Computed values

At the GW (G0W0 from PBEsol) level, SnCN$_{2}$ (space group #166) shows a computed band-gap energy of 0.9 eV. According to HSEsol, magnesium germanium diarsenide (MgGeAs$_{2}$) (space group #156) has a computed band-gap energy of 0.0 eV. Experimentally, SnS2 (P-3m1) has a band gap of 2.1 eV (n-type). According to B3LYP, 2H-stannic sulfide (-1.5% biaxial strain parallel to (0001)) (remark: doubtful: the step to a band edge, which was taken from another method's bands, may not hold here) has a computed band-gap energy of 2.5 eV. Experiment gives YS (Fm-3m) a band gap of 0 eV (a metal, no gap). According to revPBE, rock-salt yttrium monosulphide has a computed band-gap energy of 0.0 eV. According to LDA, TiPtSi (space group #62) (with the lattice vectors of ZrPtSi) has a computed band-gap energy of 0.0 eV. When SnO2 (P42/mnm) is measured, the band gap is 3.6 eV (n-type). According to HSE03, tetragonal rutile tin(IV) oxide ((001) biaxial strain, ε$_{∥}$ = -1.5%, ε$_{⊥}$ = 0) has a computed band-gap energy of 2.8 eV. At the HSE06@PBE level, Cd$_{2}$SSe (space group #115) (-2.4% biaxial strain parallel to (001)) shows a computed band-gap energy of 1.6 eV. At the PBEsol level, Ta$_{3}$TiC$_{2}$ (space group #156) shows a computed band-gap energy of 0.0 eV. When unstrained Y2C (R-3m) is measured, the band gap is 0 eV (metallic, no gap). According to PBEsol, yttrium hypocarbide (Y$_{2}$C) (space group #166) (-3% biaxial strain parallel to (0001)) has a computed band-gap energy of 0.0 eV. According to HSE06@PBE, CdZnS2 (space group P-4m2) has a computed band-gap energy of 2.5 eV. At the r²SCAN level, Mo$_{3}$Al$_{5}$ (space group #123) (with the lattice vectors of Nb$_{3}$Al$_{5}$) shows a computed band-gap energy of 0.0 eV. According to PBEsol, CdZn2SSe2 (space group I-4m2) has a computed band-gap energy of 1.0 eV. In the lab, unstrained CaF2 (Fm-3m) shows a band gap of 11.8 eV. At the HSE06@PBE level, fluorite calcium difluoride (ε_[001] = +0.5%, uniaxial) shows a computed band-gap energy of 9.5 eV. According to PBEsol, Sc$_{2}$GaN$_{3}$ (space group #139) has a computed band-gap energy of 0.3 eV. According to PBE, VNbCN (space group #156) (with the lattice vectors of HfNbCN) has a computed band-gap energy of 0.0 eV. According to PBEsol, ScAuGe (space group #216) (with the lattice vectors of ScAuSn) (remark: doubtful: the gap is so narrow that the bands may be crossed or inverted) has a computed band-gap energy of 0.1 eV. Measurements on NaCl (Fm-3m) find a band gap of 8.97 eV. At the r²SCAN level, rock-salt NaCl (space group Fm-3m) shows a computed band-gap energy of 6.1 eV. According to r²SCAN, Rb$_{2}$HgO$_{2}$ (space group #139) (with the lattice vectors of Cs$_{2}$HgO$_{2}$) has a computed band-gap energy of 2.3 eV. At the HSE06@PBE level, InB3N4 (space group P-43m) (+1.5% biaxial strain in the (001) plane, other dimensions held) shows a computed band-gap energy of 4.5 eV. At the HSE06@PBE level, CdMgTe$_{2}$ (space group #160) shows a computed band-gap energy of 2.1 eV. At the GW (G0W0 from PBE) level, KO3Br (space group R3m) (+3.6% biaxial strain in the (0001) plane) shows a computed band-gap energy of 6.4 eV. As measured, MgZn2O3 (alloy, P63mc) has a band gap of 3.99 eV (film, optical transmission). At the PBEsol level, MgZn$_{2}$O$_{3}$ (space group #156) (uniaxial ε_[0001] = +1.5%, ε$_{⊥}$ = 0) shows a computed band-gap energy of 1.2 eV. When unstrained GeTe (R3m) is measured, the optical gap is 0.5 eV. According to r²SCAN, α-GeTe (space group R3m) (+2% biaxial strain in the (0001) plane, other dimensions held) has a computed band-gap energy of 0.7 eV. According to PBE0@PBE, CaAl2Si2-type BaMg$_{2}$As$_{2}$ has a computed band-gap energy of 2.4 eV. When Zr2N2S (P63/mmc) is measured, the optical gap is 2.9 eV (film, nanostructure, 99 nm, ellipsometry). According to MS2, alpha-Zr$_{2}$N$_{2}$S (at 8 GPa) has a computed band-gap energy of 0.8 eV. According to HSE06@PBE, Ba3SrCl8 (space group Pm-3m) has a computed band-gap energy of 6.4 eV. According to PBE, NaSbN$_{2}$ (space group #166) has a computed band-gap energy of 1.5 eV. According to LDA, Sn$_{2}$GeSi (space group #115) (+1.2% biaxial strain parallel to (001)) (remark: doubtful: the gap is so narrow that the bands may be crossed or inverted) has a computed band-gap energy of 0.1 eV. According to LDA, TiRu2 (space group I4/mcm) (on the lattice of TiSb2) has a computed band-gap energy of 0.0 eV. According to LDA, antifluorite disodium telluride (ε_[001] = -2%, uniaxial) has a computed band-gap energy of 1.9 eV. According to HSE06@PBE, Ca$_{2}$PI (space group #166) (at 8 GPa) has a computed band-gap energy of 1.9 eV. At the PBEsol level, Mg3BPb (space group Pm-3m) shows a computed band-gap energy of 0.0 eV.